Simulation summary

With PET-MAD-S 1.6 (machine-learned potential), we obtain for NbTiLaKO6 [F-43m, no. 216] (+0.8% uniaxial strain along [111]) an atomic volume of 12.5 Å³/atom. With HSE, we obtain for BaSrHf2O6 [P4/mmm] (at 3 GPa) a calculated minimum direct band gap of 5.247 eV. Calculations on CSi2 [P-3m1] (+0.75% uniaxial strain along [11-20]) with GGA-PBEsol yield a D(E) averaged from about 0.2 eV below to about 0.2 eV above EF of 0.209 states/eV per atom, a strain energy of 0.251 meV atom⁻¹ and a uniaxial stress (+ tensile, − compressive) of 1.287 GPa. With r²SCAN, we obtain for B6P [R-3m] (at 3 GPa) (remark: without LO-TO splitting) an ω_max(Γ) of 1083 1/cm. Calculations on hcp Cu (+2% biaxial strain in the (11-20) plane) with DFT-LDA yield a lowest zone-centre optic mode frequency (negative when imaginary) of 92.41 1/cm. With GGA-PBE, we obtain for NbTiCN [P3m1, no. 156] a formation energy per atom of -0.75 eV/atom. With GGA-PBEsol, we obtain for Mo2TaB6 [P6/mmm, no. 191] (+4.5% shear strain between [11-20] and [1-100]) a D(E) averaged from about 0.2 eV below to about 0.2 eV above EF of 0.472 states/eV per atom and a σ_shear of 9.894 GPa. Calculations on WHfO5 [Pmn21, no. 31] (+1% biaxial strain in the (100) plane) with PW91 yield a calculated minimum direct band gap of 1.003 eV. With vdW-DF-C09, we obtain for LaYLu2O6 [R32] (remark: doubtful: it includes the strain energy of another functional's geometry) a formation energy per atom of -3.80 eV/atom. With GGA-PBE, we obtain for Zn3Cd2O5 [Immm, no. 71] (at 4 GPa) (remark: doubtful) a D(E) averaged from about 0.2 eV below to about 0.2 eV above EF of 0.054 states/eV per atom. With MACE-MPA-0 (machine-learned potential), we obtain for NiPtGeSi [Pmc21, no. 26] a formation energy per atom of -0.45 eV/atom. With DFT-LDA, we obtain for W3Ge2Si4 [Cm, no. 8] (+1.5% biaxial strain in the (100) plane) a strain energy of 9.475 meV atom⁻¹ and an average in-plane normal stress (+ tensile, − compressive) of 7.724 GPa. With GGA-PBEsol, we obtain for ScTlK2Br6 [Fm-3m, no. 225] (at 8 GPa) an atomic volume of 29.2 Å³/atom. With rVV10, we obtain for t-Se (+3% biaxial strain in the (0001) plane) an atomic volume of 27.9 Å³/atom. Experiment gives unstrained Se (P3121) a volume of 26.10 Å³/atom (diffraction). Calculations on HfGe3O8 [Cmmm, no. 65] with GGA-PBEsol (remark: without LO-TO splitting) yield an ω_max(Γ) of 827 1/cm. Calculations on ZrTiCo2As2 [P-4m2] with PBE0 yield a calculated energy band gap of 2.47 eV. Calculations on AlLaTe3 [I-4m2, no. 119] with PET-OMat-S+D3(BJ) (machine-learned potential) yield an atomic volume of 36.3 Å³/atom. With DFT-LDA, we obtain for CSi3 [P-4m2, no. 115] (remark: without LO-TO splitting) an ω_max(Γ) of 633 1/cm. Calculations on Al3GaN4 [P3m1, no. 156] (+1.6% uniaxial strain along [0001]) with PET-MAD-S 1.6+D3(BJ) (machine-learned potential) yield a strain energy of 2.789 meV atom⁻¹ and a uniaxial stress (+ tensile, − compressive) of 5.384 GPa. Calculations on MgO with DFT-LDA yield a static relative permittivity of 9.7. Experiment gives MgO (Fm-3m) a static permittivity of 9.65 (periclase, at 1 MHz). With GGA-PBEsol, we obtain for GeAs2S2Te2 [Cm, no. 8] (at 4 GPa) a volumetric change of -10.53 %. With DFT-LDA, we obtain for Al4GaP5 [Imm2, no. 44] (remark: doubtful) an electron effective mass of 0.32 m_e. Calculations on TiPdGe2 [Pmm2, no. 25] with MACE-MPA-0 (machine-learned potential) (remark: doubtful: it relaxed to a cell whose proportions differ from the given one's by over 8%) yield a lowest zone-centre optic mode frequency (negative when imaginary) of 102.9 1/cm. With PBE+D3(BJ), we obtain for GaSBr [Pmmn, no. 59] (-2.4% uniaxial strain along [010]) a static relative permittivity of 22.0.